First-principles data

## TlScGeBr6 [P312, No. 149], substitutional indium on the thallium site (In(Tl)), 1 out of 6
DFT-r2SCAN results
lattice constant a: 7.083 Å
lattice constant c: 7.147 Å
mean distance from the doped site to its 6 nearest neighbours: 3.288 Å
change in volume per atom: -0.246 %

## gasparite-(La) (lanthanum arsenate), substitutional silicon on the arsenic site (Si(As)), 1 out of 4
DFT-HSE06 results
lattice constant a: 6.778 Å
lattice constant b: 7.194 Å
lattice constant c: 8.505 Å
mean distance from the doped site to its 4 nearest neighbours: 1.635 Å
change in volume per atom: -0.352 %

## AlAgCo [I4mm, No. 107]
DFT-r2SCAN results
lattice constant a: 2.892 Å
lattice constant c: 9.735 Å
density: 7.904 g/cm³
mean distance to the nearest neighbour: 2.494 Å
shortest distance between two atoms: 2.376 Å

## NbSn2PtS8 [P2/m]
r2SCAN+D3(BJ) results
lattice constant a: 5.752 Å
lattice constant b: 7.160 Å
lattice constant c: 6.316 Å
density: 4.992 g/cm³
mean distance to the nearest neighbour: 2.453 Å
β of the conventional cell: 90.24 °

## GaFeRuHf [F-43m, No. 216]
DFT-r2SCAN results
lattice constant a: 6.141 Å

## Nb3Si2 [P4/mbm, No. 127]
DFT-r2SCAN results
lattice constant a: 6.730 Å
lattice constant c: 3.506 Å

## Pd3RhCa2Ge4 [P-4m2, No. 115]
DFT-r2SCAN results
lattice constant a: 4.142 Å
lattice constant c: 10.71 Å

## Ba3SiI2 [Fddd, No. 70]
DFT-r2SCAN results
lattice constant a: 10.15 Å
lattice constant b: 14.18 Å
lattice constant c: 29.76 Å
experimental value: a = 10.057, b = 14.064, c = 29.526 Å (single crystal, single-crystal X-ray diffraction, on the paper's own axes)